YAlSe3 (Cmc21) was studied in r2SCAN+rVV10, where its hole effective mass along [010] equals 0.94 m0, its mh* (∥ a) equals 1.1 m0 and its effective mass of holes in the c direction equals 2.2 m0.
Within r2SCAN+rVV10, C22H28Br2N4O2PdS2 (P-1, triclinic) is found to have a mh at 2° to [001] of 2.9 m0.
K2MnTiS4 (Fddd, orthorhombic) was studied in r2SCAN+rVV10, where its mh* (∥ a) equals 1.2 m0, its effective mass of holes in the c direction equals 20 m0 and its hole effective mass along [010] equals 20 m0.
Within r2SCAN+rVV10, C8H9N3O2S2 (P-1, triclinic) is found to have a mh* (∥ a) of 5.5 m0 and a hole effective mass at 8° from the normal to the ab plane of 27 m0.
Within DFT (r2SCAN), CuGeO3 (P-1, triclinic) is found to have a hole effective mass at 11° from [01−1] of 12 m0, a hole effective mass at 17° from [1−1−1] of 18 m0 and an effective hole mass along a direction 14° from the a axis of 41 m0.
C10H5FO3 (P-1, triclinic) was studied in r2SCAN+rVV10, where its hole effective mass mh* at 18° from the b* axis equals 6.4 m0, its hole effective mass at 29° from [10−1] equals 12 m0 and its hole effective mass at 8° from [101] equals 24 m0.
Within r2SCAN+rVV10, CuInSe2 (I-42m) is found to have an in-plane (ab) hole effective mass of 4.5 m0 and an effective mass of holes in the c direction of 1.5 m0. When CuInSe2 (chalcopyrite, I-42d) is measured, the hole mass is 0.71 m_e (300 K) and the hole mass is 0.73 m_e.
Within r2SCAN+U, SrMoAsO6 (P312) is found to have an in-plane (ab) hole effective mass of 2.8 m0 and an effective mass of holes in the c direction of 8.7 m0.
Within DFT (r2SCAN), Li2Y2US6 (C2/m, monoclinic) is found to have a hole effective mass at 12° from [101] of 24 m0 and a hole effective mass along [010] of 47 m0.
C14H18Cl2CrN2 (P-1) was studied in r2SCAN+rVV10, where its hole effective mass at 4° from the b axis equals 29 m0.
Within r2SCAN+rVV10, C22H16F6N4O8S2U (P-1, triclinic) is found to have an effective hole mass along a direction 3° from the a axis of 1.4 m0 and a hole effective mass at 8° from [011] of 17 m0.
Within r2SCAN+rVV10, Ra2HOAt (C2/m) is found to have a hole effective mass along [010] of 1.8 m0, a mh* (∥ a) of 3.2 m0 and a hole effective mass mh* normal to the (001) plane of 29 m0.
Within DFT (r2SCAN), AgPdSbO4 (Imma, orthorhombic) is found to have a mh* (∥ a) of 0.77 m0, an effective mass of holes in the c direction of 2.9 m0 and a hole effective mass along [010] of 11 m0.
Within r2SCAN+rVV10, C11H15N3O2 (C2/c, monoclinic) is found to have a hole effective mass at 7 degrees from the direction perpendicular to the bc plane of 1.9 m0, a hole effective mass along [010] of 3.0 m0 and a mh at 7° to [001] of 3.6 m0.
Within DFT (r2SCAN), CePmO2Te (I4mm) is found to have an in-plane (ab) hole effective mass of 25 m0 and an effective mass of holes in the c direction of 18 m0.
Within r2SCAN+rVV10, VF5 (Pnma) is found to have a hole effective mass along [010] of 11 m0 and a mh* (∥ a) of 14 m0.
Ta2O5 (Pbam, orthorhombic) was studied in DFT (r2SCAN), where its effective mass of holes in the c direction equals 3.2 m0, its hole effective mass along [010] equals 5.5 m0 and its mh* (∥ a) equals 27 m0.
CsYSeS (P6_3mc, hexagonal) was studied in r2SCAN+rVV10, where its in-plane (ab) hole effective mass equals 0.72 m0 and its effective mass of holes in the c direction equals 49 m0.
FrLa2CuS4 (Cmcm, orthorhombic) was studied in r2SCAN+rVV10, where its mh* (∥ a) equals 1.5 m0, its effective mass of holes in the c direction equals 3.6 m0 and its hole effective mass along [010] equals 10 m0.
Within DFT (r2SCAN), BaRhH3 (C222_1, orthorhombic) is found to have a mh* (∥ a) of 0.33 m0, an effective mass of holes in the c direction of 2.4 m0 and a hole effective mass along [010] of 21 m0.
Within r2SCAN+rVV10, Y2SiBr2 (P-3m1, trigonal) is found to have an in-plane (ab) hole effective mass of 0.73 m0 and an effective mass of holes in the c direction of 20 m0.
C10H16FeN6O2 (Cc, monoclinic) was studied in r2SCAN+rVV10, where its hole effective mass at 10° from [101] equals 11 m0, its hole effective mass at 3° from [10−1] equals 14 m0 and its hole effective mass along [010] equals 27 m0.
Within r2SCAN+rVV10, FeS (Cmme, orthorhombic) is found to have a hole effective mass along [010] of 1.2 m0, a mh* (∥ a) of 1.2 m0 and an effective mass of holes in the c direction of 45 m0.
BaAl2O4 (P6322) was studied in DFT (r2SCAN), where its in-plane (ab) hole effective mass equals 19 m0 and its effective mass of holes in the c direction equals 1.6 m0.